DFT results

Within SevenNet-0 (machine-learned potential), Sc3Hf2Ti3N8 (C2/m) is found to have a bulk modulus of 255 GPa. The (100) surface of Rh3In (Pmmn) (9.0 Å film) was studied in r2SCAN+D3(BJ), where its work function equals 4.7 eV. Within DFT-r2SCAN, a Sb dopant on a Te site in a sheet of Pt3TeSe5 (1 in 4) is found to have a substitution energy of 1.0 eV. Within EV93, a Te dopant on an In site in thortveitite-type indium disilicate (1 in 10) (remark: doubtful: a missing or small moment may come from starting with too little spin, or none) is found to have a calculated widest gap near the Fermi level of 2.378 eV and a calculated gap between filled and empty levels of 0.000 eV. A Sr dopant on a La site in Ca3LaPd4 (P4/mmm) (1 in 4) was studied in DFT-PBEsol, where its substitution energy equals 0.5 eV. MnNi3Se6 (R-3) was studied in MACE-MPA-0 (machine-learned potential), where its bulk modulus equals 54 GPa. Within vdW-DF-cx, an O dopant on a N site in antiferroelectric potassium cyanide (1 in 8) is found to have a calculated widest gap near the Fermi level of 4.146 eV and a calculated gap between filled and empty levels of 0.323 eV. A neutral As antisite on the Al site (site 4 of 4) in ordered AlP0.125As0.875 (R3) (64-atom cell) was studied in r2SCAN+D3(BJ), where its calculated widest gap near the Fermi level equals 0.827 eV and its calculated gap between filled and empty levels equals 0.827 eV. Within DFT-HSE06, a neutral Al self-interstitial in RaAlO6I (P312) (27-atom cell, from the pure elements) (remark: doubtful: it includes the strain energy of another functional's geometry) is found to have a defect formation energy of 4.2 eV. A Se dopant on a Te site (next to 2 In, 1 La and 3 Sr) in Sr2LaInTe4 (P2/m) (1 in 16) was studied in DFT-HSE06, where its calculated widest gap near the Fermi level equals 0.512 eV and its calculated gap between filled and empty levels equals 0.512 eV. A neutral Zr interstitial in HfZrTaS6 (P312) (27-atom cell, from the pure elements) was studied in r2SCAN+D3(BJ), where its defect formation energy equals -2.2 eV. Within DFT-HSE06, a neutral Cd-on-Ba antisite in Ba2CdSb2 (Ibam) (30-atom cell) is found to have a calculated widest gap near the Fermi level of 0.621 eV and a calculated gap between filled and empty levels of 0.621 eV. Within PET-MAD-S 1.6+D3(BJ) (machine-learned potential), a (010)-oriented surface of rubidium hydrosulfide (P2_1/m) (10.1 Å film) is found to have a surface energy of 0.3 J/m2. Within evGW@r2SCAN, Zn3Ta2O8 (C2/c) is found to have a calculated widest gap near the Fermi level of 6.297 eV and a calculated gap between filled and empty levels of 6.297 eV. In experiments on it, the band gap is 4.5 eV (powder, UV-Vis diffuse reflectance). Within DFT-PBEsol, the (100) surface of Na2CdTiO4 (I-4) (7.6 Å film) is found to have an electron affinity of 3.6 eV. Within r2SCAN+rVV10, Al substituting for In in Pd4In3 (R-3) (1 in 12) is found to have a density of states within about 0.4 eV of the Fermi level of 0.350 states/eV per atom.